Crystal  Space group  Case  Theory  Remark  Result  experimental value
Hf2TiTe6  P-3m1  +2% biaxial strain in the (0001) plane  HSE06+D3(BJ)  -  cell volume per atom 27.6 Å³ per atom  -
BaLaCuS4  I4mm  -  MACE-MPA-0 (machine-learned potential)  -  G_Hill 25.05 GPa; aggregate Young's modulus Y (VRH) 66.26 GPa; elastic stiffness c11 100.2 GPa; elastic stiffness c12 44.49 GPa; elastic stiffness c13 40.90 GPa; elastic stiffness c33 107.4 GPa  -
PdNiSi  P4/nmm  -  DFT-HSE06  -  E_f -0.77 eV per atom  -
ZnAl2SiP4  I-42m  -  DFT-r2SCAN  -  cell volume per atom 19.7 Å³ per atom  -
BeCd2ZnTe4  R3m  -  r2SCAN+SOC  -  cell volume per atom 30.3 Å³ per atom  -
Ga3AlN2P2  Cmm2  -  DFT-HSE06  -  theoretical Eg^dir 0.466 eV  -
Sr2AlO3H  I4mm  -  SevenNet-0 (machine-learned potential)  without LO-TO splitting  highest optical phonon frequency at Γ 1137 1/cm  -
MgMo2Si2  P4/mbm  -  DFT-PBEsol  -  cell parameter a 6.601 Å; unit cell dimension c 3.299 Å; ρ_calc 6.293 g/cm³; nearest-neighbor distance averaged over all atoms 2.494 Å  -
VSTe  P-6m2  -  r2SCAN+D3(BJ)+SOC  -  theoretical bandgap energy 0.00 eV  -
VAsP  C2/m  -  WC  -  cell volume per atom 14.9 Å³ per atom  -
TiO2  Ibam  -  DFT-PBEsol  -  theoretical bandgap energy 3.46 eV  TiO2 (phase not stated): band gap = 3.2 eV (pure)
Cd3Zn3S2Te4  P3m1  +1.12% shear strain between [1-100] and [0001]  DFT-r2SCAN  without LO-TO splitting  highest optical phonon frequency at Γ 313 1/cm  -
InS  C2/m  -  r2SCAN+D3(BJ)  -  cell volume per atom 26.5 Å³ per atom  InS (Pnnm): volume = 23.29 Å³/atom (diffraction)
Mn2OsAl3  P4/mmm  -  DFT-PBEsol  -  isotropic aggregate VS 2.944 km s⁻¹; elastic-constant Debye temperature TD 418.1 K  -
ZrHfS3Te  P3m1  +1% biaxial strain in the (0001) plane, other dimensions held  r2SCAN+rVV10  -  lowest Γ-point phonon frequency excluding acoustic modes (imaginary reported as negative) 17.65 1/cm  -
Sn2Ge2Se2STe  Pm  -  rVV10  -  E_f -0.32 eV per atom  -